Within r²SCAN, Ag₂GeSSe₂ [Imm2, #44] is found to have a lowest zone-centre optic mode frequency (negative when imaginary) of 14.63 cm⁻¹. Within HSE, ZrAgZn2 [P4/mmm] (remark: doubtful) is found to have a mean Fermi speed of 3.836 10⁵ m/s. YTaGe [P4/nmm] (on the lattice of YZrGe) was studied in GGA-PBEsol, where its D(E) averaged from about 0.2 eV below to about 0.2 eV above EF equals 0.977 states/eV per atom, its isotropically averaged Drude plasma energy equals 2.911 eV, its ωp (basal plane) equals 3.201 eV, its c-axis unscreened plasma energy equals 2.217 eV, its direction-averaged ρλ equals 16.15 10⁻¹⁶ Ω m² and its ab-plane ρ × λ equals 13.31 10⁻¹⁶ Ω m². the ytterbium nickel silicide YbNi₂Si₂ [I4/mmm, #139] (+1.5% biaxial strain in the (100) plane) was studied in LDA, where its cell volume per atom equals 14.5 Å³ per atom. Within SOGGA, the strontium copper germanide SrCuGe₃ [I4mm, #107] is found to have a theoretical Eg of 0.00 eV. V₆RhPd intermetallic [Pm-3, #200] was studied in LDA, where its D(E) averaged from about 0.2 eV below to about 0.2 eV above EF equals 1.125 states/eV per atom. the calcium yttrium silver selenide CaYAgSe₃ [Cmcm, #63] was studied in HSE, where its ΔHf equals -1.64 eV atom⁻¹. SrSnTe2 [R-3m] was studied in GGA-PBEsol, where its ΔHf equals -0.96 eV atom⁻¹. Within r²SCAN, Pb₅CdS₂Se₄ [P1, #1] (on the lattice of CdHg5S2Se4) (remark: without LO-TO splitting) is found to have a highest-frequency Γ mode without LO–TO splitting of 250 cm⁻¹. the strontium aluminum silicide SrAlSi [P4/nmm, #129] (on the lattice of CaAlSi) was studied in GGA-PBEsol, where its ρ × λ parallel to the c axis equals 20.68 10⁻¹⁶ Ω m². Within HSE, Mg₂LuAg intermetallic [F-43m, #216] (remark: without LO-TO splitting) is found to have a highest-frequency Γ mode without LO–TO splitting of 246 cm⁻¹. alpha-nitrogen (N) was studied in B1WC, where its theoretical Eg equals 9.27 eV. Measurements on N2 (Pa-3) find an optical gap of 8.5 eV (film, 6 K, VUV absorption). MgB2SiO6 [R-3] was studied in MACE-MPA-0 (machine-learned potential) (remark: without LO-TO splitting), where its highest-frequency Γ mode without LO–TO splitting equals 1214 cm⁻¹. Ga₄Ba₂SeS₃Te₄ [Pm, #6] was studied in PET-MAD-S 1.6 (machine-learned potential), where its bulk modulus K equals 28 GPa. Sc₃Zn₂Ga intermetallic [P-3m1, #164] (+1.6% biaxial strain in the (0001) plane) was studied in r²SCAN (remark: without LO-TO splitting), where its highest-frequency Γ mode without LO–TO splitting equals 237 cm⁻¹. NiIrSrBaO₆ [F-43m, #216] was studied in MACE-MPA-0 (machine-learned potential), where its bulk modulus K equals 129 GPa.